{"compound": "diffusion of the Si vacancy along the coincidence interface of Si-terminated NiSi2(111) with Ti-terminated TiN(111)", "system": "lattices matched 7:12 by surface cells, in-plane rotation 10.9°, TiN lattice strained to fit by -2.8% and -2.8%", "method": "DFT-r2SCAN", "remark": "this method missed its lab check; an idealized interface", "energy of the defect at the boundary minus that of the same defect in bulk NiSi2 [eV]": 0.12}
{"compound": "Li2Pd", "space_group": "P6/mmm", "expt.": "a = 4.227, c = 2.732 Å (diffraction)", "method": "DFT-r2SCAN", "remark": "the lattice has imaginary phonons at 295 K in one or more functionals", "lattice parameter a [angstrom]": 4.2259, "lattice constant c [angstrom]": 2.6814}
{"compound": "amorphous Al2O3/amorphous In3GaZn2O8 heterostructure", "system": "Zn atom (bonded to 3 O at 1.86 to 2.05 Å; 2.5 Å from the defect's centre; 1.9 Å into the amorphous In3GaZn2O8 from the interface) at an O vacancy with added F (charge +1; 2.6 Å into the amorphous In3GaZn2O8 from the interface) in a stack", "method": "HSE06 ΔSCF", "remark": "atoms' shifts narrowly missed their lab check; one small model of the interface", "ΔBE(Zn 2p) vs. the interior mean of defect-free amorphous In3GaZn2O8 [eV]": 0.80}
{"compound": "the reaction SiF2CH3* → CH3* + SiF2* on Si-terminated PtSi(011) (axes b < a < c)", "method": "harmonic transition-state theory on rev-vdW-DF2", "remark": "this method missed its lab check on barriers", "200 °C forward rate constant, log10(k/s⁻¹)": -0.8, "300 °C forward rate constant, log10(k/s⁻¹)": 1.4, "400 °C forward rate constant, log10(k/s⁻¹)": 3.0, "log10 of the reverse rate constant in s⁻¹ at 300 °C, per site at unit coverages": -0.8}
{"compound": "single adatom of Mo on Ta(110) with one quarter of its top-layer sites taken by Ir", "method": "DFT-PBEsol", "remark": "not checked against measurements; the added element's arrangement is assumed", "lowest-barrier direction's hop activation energy [eV]": 1.562, "adatom–substrate atom exchange barrier [eV]": 1.337}
{"compound": "one adsorbed Mo atom on an Mg(0001) substrate", "method": "r2SCAN+rVV10", "remark": "this method missed its lab check on metal adatoms", "adsorption energy relative to the free atom (negative = bound) [eV]": -1.769}
{"compound": "*CH3NH → *CH3N + *H over Mo(321)", "method": "optB88-vdW//rev-vdW-DF2", "remark": "the same calculation in rev-vdW-DF2 missed its lab check", "reaction barrier measured from the adsorbed reactant [eV]": 1.01}
{"compound": "pair of neutral Cl and Os atoms in vacuum", "system": "lowest state found, V(r)/(Z_1Z_2e²/4πε_0r)", "method": "scalar-relativistic r2SCAN", "remark": "not checked against measurements", "Coulomb screening function at an internuclear distance of 0.7 Å": 0.0216, "Coulomb screening function at an internuclear distance of 0.8 Å": 0.0149, "Coulomb screening function at an internuclear distance of 0.9 Å": 0.0102}
{"compound": "a-SiO2 surface at a coverage of 4.1 OH/nm²", "system": "band of the symmetric C-H stretch of CH3 bonded to N (3 modes per cell) at the reacting site after the step O-H* + Hf(NEtMe)4 → O-Hf(NEtMe)3* + HNEtMe, A_cell = 1.5 nm²", "method": "r2SCAN+rVV10", "remark": "one small patch, and a learned potential made the glass; the product may have lower forms", "mean bond distance of the stretching bonds [angstrom]": 1.099, "longitudinal Cartesian force constant between the bonded atoms [eV/Å²]": 28.0}
{"compound": "Si-doped BaTiO3 perovskite (1 Si replacing Ti per 8 f.u.)", "system": "stress-free, space group Cm, pseudocubic axes a ≤ b ≤ c", "method": "r2SCAN+rVV10", "remark": "this method missed its lab check; functionals give different space groups; the cell is polar, so this may be a frozen ferroelectric's response", "soft-mode frequency (E ∥ a) [1/cm]": 105, "soft-mode wavenumber along b [1/cm]": 105, "soft-mode wavenumber along c [1/cm]": 177, "soft-mode fraction of the ionic dielectric constant along a": 0.11, "relative contribution of the soft mode to the lattice dielectric constant along b": 0.11, "Δε_soft/ε_ion along c": 0.32}
{"compound": "gas-phase ion-pair formation e⁻ + Ga(O)Me → GaO⁻ + CH3⁺ + e⁻", "method": "B2GP-PLYP-D3(BJ)//ωB97X-D3(BJ)", "remark": "not checked against measurements", "thermodynamic threshold energy at 0 K [eV]": 10.14}
{"compound": "reaction Si3H8* → SiH3SiH2* + SiH3* on Mo/Si-terminated tetragonal MoSi2(110)", "method": "optB88-vdW//rev-vdW-DF2", "remark": "the same calculation in rev-vdW-DF2 missed its lab check; it probably has a faster way to split", "Ea,app (from the gas-phase reactant) [eV]": -2.75}